First-principles data

## Mo3CP in Cmcm
r²SCAN results
density: 8.605 g/cm³
mean distance to the nearest neighbour: 2.178 Å
lattice constant a: 3.191 Å
lattice constant b: 10.33 Å
lattice constant c: 7.747 Å
mean distance from P to its 8 nearest neighbours: 2.512 Å

## CoRuPt2Ni6Al6 in Imm2
r²SCAN results
density: 9.035 g/cm³
mean distance to the nearest neighbour: 2.458 Å
lattice constant a: 5.694 Å
lattice constant b: 8.189 Å
lattice constant c: 8.390 Å
mean distance from Co to its 14 nearest neighbours: 2.707 Å

## AlGaTe2 in Cm
r²SCAN+D3(BJ) results
density: 4.733 g/cm³
mean distance to the nearest neighbour: 2.558 Å
lattice constant a: 7.085 Å
lattice constant b: 12.27 Å
lattice constant c: 8.841 Å
β of the conventional cell: 105.5 °

## Nb16ZrV in C2/m
r²SCAN results
density: 8.361 g/cm³
mean distance to the nearest neighbour: 2.826 Å
lattice constant a: 10.39 Å
lattice constant b: 9.892 Å
lattice constant c: 6.612 Å
β of the conventional cell: 107.9 °

## Ta6TeS3 in Amm2
r²SCAN+D3(BJ) results
density: 11.54 g/cm³
mean distance to the nearest neighbour: 2.597 Å
lattice constant a: 4.700 Å
lattice constant b: 4.698 Å
lattice constant c: 17.07 Å
mean distance from Te to its 5 nearest neighbours: 2.980 Å

## Cu4Al3 in R3
r²SCAN results
density: 6.214 g/cm³
mean distance to the nearest neighbour: 2.555 Å
lattice constant a: 6.962 Å
lattice constant c: 6.400 Å
mean distance from Cu to its 12 nearest neighbours: 2.623 Å
experimental value: Cu4Al3 (ζ): density 5.6 g/cm³

## Cs2MgCdSbAs in I212121
r²SCAN results
density: 4.830 g/cm³
mean distance to the nearest neighbour: 3.118 Å
lattice constant a: 6.777 Å
lattice constant b: 6.805 Å
lattice constant c: 17.87 Å
mean distance from As to its 4 nearest neighbours: 2.784 Å

## AlTaSe3S in C2/m
r²SCAN+D3(BJ) results
density: 5.878 g/cm³
mean distance to the nearest neighbour: 2.485 Å
lattice constant a: 12.48 Å
lattice constant b: 7.006 Å
lattice constant c: 7.440 Å
β of the conventional cell: 124.1 °

## Co4Ni4CuRu5 in Pm
PBEsol results
density: 10.53 g/cm³
mean distance to the nearest neighbour: 2.484 Å
lattice constant a: 4.435 Å
lattice constant b: 2.573 Å
lattice constant c: 14.44 Å
β of the conventional cell: 95.92 °

## BaCa3Zr2Ti2O12 in R3m
r²SCAN results
density: 4.604 g/cm³
mean distance to the nearest neighbour: 2.073 Å
lattice constant a: 5.662 Å
lattice constant c: 28.36 Å
mean distance from Ca to its 12 nearest neighbours: 2.847 Å

## Na2CdSiS4 in I-42m
HSE06 results
density: 3.105 g/cm³
mean distance to the nearest neighbour: 2.405 Å
lattice constant a: 7.222 Å
lattice constant c: 6.454 Å
mean distance from S to its nearest neighbour: 2.138 Å

## Ba4Ca5Se3Te6 in C2
HSE06 results
density: 4.595 g/cm³
mean distance to the nearest neighbour: 3.137 Å
lattice constant a: 8.047 Å
lattice constant b: 13.86 Å
lattice constant c: 11.36 Å
β of the conventional cell: 90.65 °

## Zr6Ti3VAg2 in I4mm
PBEsol results
density: 6.931 g/cm³
mean distance to the nearest neighbour: 2.928 Å
lattice constant a: 4.382 Å
lattice constant c: 23.90 Å
mean distance from Ti to its 12 nearest neighbours: 2.998 Å
mean distance from V to its 12 nearest neighbours: 2.957 Å

## Mn2Co4SnPb in P4/mmm
PBEsol results
density: 10.57 g/cm³
mean distance to the nearest neighbour: 2.566 Å
mean distance from Sn to its 8 nearest neighbours: 2.554 Å
mean distance from Pb to its 8 nearest neighbours: 2.602 Å

## W2Cu5Pt7Ni2 in I-42m
PBEsol results
density: 16.72 g/cm³
mean distance to the nearest neighbour: 2.625 Å
lattice constant a: 5.350 Å
lattice constant c: 15.05 Å
mean distance from Pt to its 12 nearest neighbours: 2.676 Å
mean distance from Cu to its 12 nearest neighbours: 2.663 Å

## Zr2Cu3AgSi4 in C222
r²SCAN results
density: 6.593 g/cm³
mean distance to the nearest neighbour: 2.440 Å
lattice constant a: 5.356 Å
lattice constant b: 10.41 Å
lattice constant c: 5.361 Å
mean distance from Cu to its 8 nearest neighbours: 2.528 Å

## Ca6SiGeN6 in R3
r²SCAN results
density: 3.187 g/cm³
mean distance to the nearest neighbour: 2.075 Å
lattice constant a: 9.129 Å
lattice constant c: 9.210 Å
mean distance from Ge to its 3 nearest neighbours: 1.920 Å
mean distance from Si to its 3 nearest neighbours: 1.760 Å

## TaV5CrGa in Pmm2
r²SCAN results
density: 8.413 g/cm³
mean distance to the nearest neighbour: 2.404 Å
lattice constant a: 4.767 Å
lattice constant b: 4.767 Å
lattice constant c: 4.842 Å
mean distance from V to its 14 nearest neighbours: 2.784 Å

## MgHgZn2Te4 in I-42m
HSE06 results
density: 5.680 g/cm³
mean distance to the nearest neighbour: 2.710 Å
lattice constant a: 6.296 Å
lattice constant c: 12.77 Å
mean distance from Te to its 4 nearest neighbours: 2.741 Å

## La3Pd2Ge4 in C2/m
r²SCAN results
density: 7.293 g/cm³
mean distance to the nearest neighbour: 2.728 Å
lattice constant a: 11.47 Å
lattice constant b: 4.333 Å
lattice constant c: 8.605 Å
β of the conventional cell: 101.5 °

## BaSrZrS2Te2 in Cmcm
HSE06 results
density: 4.922 g/cm³
mean distance to the nearest neighbour: 2.863 Å
lattice constant a: 7.052 Å
lattice constant b: 17.24 Å
lattice constant c: 7.052 Å
mean distance from Ba to its 9 nearest neighbours: 3.478 Å

## Ga8Al2AsPSb8 in Cm
r²SCAN results
density: 5.105 g/cm³
mean distance to the nearest neighbour: 2.576 Å
lattice constant a: 34.95 Å
lattice constant b: 4.271 Å
lattice constant c: 7.392 Å
β of the conventional cell: 94.07 °

## La2Rh5B4 in Fmmm
r²SCAN results
density: 8.840 g/cm³
mean distance to the nearest neighbour: 2.316 Å
lattice constant a: 5.521 Å
lattice constant b: 10.05 Å
lattice constant c: 11.31 Å
mean distance from Rh to its 4 nearest neighbours: 2.169 Å
experimental value: a = 5.515, b = 9.964, c = 11.343 Å (on the paper's own axes)

## Pt2CoNi4Al7 in Pm
r²SCAN results
density: 8.294 g/cm³
mean distance to the nearest neighbour: 2.491 Å
lattice constant a: 6.506 Å
lattice constant b: 2.961 Å
lattice constant c: 9.156 Å
β of the conventional cell: 97.82 °